Computed values

HSE06 hybrid DFT predicts that xenotime-type ScAsO4 has a calculated smallest direct gap of 5.848 eV. HSE06 hybrid DFT predicts that AgBaSF [P4/nmm] has a calculated smallest direct gap of 2.501 eV. r2SCAN meta-GGA gives KFrI2(10-10) [R-3m] (12.0 Å thick layer) a calculated smallest direct gap of 2.920 eV. DFT (PBEsol) gives the (100) surface of CsAuH3 [I4/mmm] (12.5 Å film) a calculated smallest direct gap of 2.728 eV. HSE06 hybrid DFT predicts that AgRbF2(10-10) [R-3m] (11.8 Å thick layer) has a calculated smallest direct gap of 2.294 eV. SCAN+rVV10 predicts that GaInTe3(010) [Cc] (6.4 Å thick layer) has a calculated smallest direct gap of 0.956 eV. HSE06+D3(BJ) predicts that a nanosheet of TiHfSe4 [C2/m] (1 ML) has a calculated smallest direct gap of 0.659 eV. HISS predicts that Ga2In3AsSb4(100) [Imm2] (8.9 Å thick layer) has a calculated smallest direct gap of 1.258 eV. HSE06 hybrid DFT predicts that IrAgCs2Cl6(110) [Fm-3m] (10.7 Å thick layer) has a calculated smallest direct gap of 1.595 eV. HSE06 hybrid DFT gives a film with its surfaces parallel to the (001) planes of Sr2SbBr (~10 Å thick ({100} of the parent cubic lattice), outermost Sb replaced by P) a calculated smallest direct gap of 1.725 eV. HSE06 hybrid DFT predicts that La2GeS5(100) [Pbam] (7.7 Å thick layer) has a calculated smallest direct gap of 1.441 eV. HISS+SOC gives orthorhombic-I HfO2(010) (15.0 Å thick layer) a calculated smallest direct gap of 6.172 eV. Experiment gives bulk HfO2 (monoclinic, P21/c) a smallest direct gap of 5.61 eV (powder, 300 K, diffuse reflectance). N12 predicts that CdTlBr3(010) [Pnma] (8.2 Å thick layer) (remark: doubtful: a label or description may not fit the structure that was computed) has a calculated smallest direct gap of 3.621 eV. HISS predicts that the (001) surface of LuPO4 [I41/a] (8.2 Å film) has a calculated smallest direct gap of 7.590 eV. When bulk LuPO4 (I41/amd) is measured, the optical gap is 8.6 eV (host exciton creation energy). HSE06 hybrid DFT gives Al2GeTe(110) [I-42d] (10.5 Å thick layer) a calculated smallest direct gap of 1.333 eV. HSE06 hybrid DFT gives GaHg2CsTe4(001) [I222] (18.9 Å thick layer) a calculated smallest direct gap of 2.170 eV. HSE06 hybrid DFT gives GeSi4(001) [I4_1/amd] (H-passivated thin film, t = 13.7 Å) a calculated smallest direct gap of 1.523 eV. r²SCAN+D3(BJ) predicts that a nanosheet of Bi2Sb4S3Te6 [Cm] (1 ML) has a calculated smallest direct gap of 1.023 eV. HISS predicts that the (100) surface of Cd4SSe2Te [I-42m] (9.2 Å film) (remark: doubtful: the cell's symmetry or starting geometry may have kept it from a lower structure) has a calculated smallest direct gap of 1.313 eV. DFT (PBEsol) gives SnCsS3(110) [P-1] (14.4 Å thick layer) a calculated smallest direct gap of 1.823 eV. As measured, bulk SnCsS3 (triclinic, P-1) has a band gap of 2.44 eV. optB88-vdW predicts that Hf3Se4Te2 [C2/m] (remark: doubtful: the gap is so narrow that the bands may be crossed or inverted) has a calculated smallest direct gap of 0.392 eV. HSE06 hybrid DFT gives Cd5S3Te2 [R3m] a calculated smallest direct gap of 0.693 eV. r2SCAN meta-GGA gives Hg2CdS3(100) [Imm2] (10.4 Å thick layer) a calculated smallest direct gap of 1.126 eV. HSE06 hybrid DFT gives Zn3Hg2S5 [Imm2] a calculated smallest direct gap of 1.633 eV.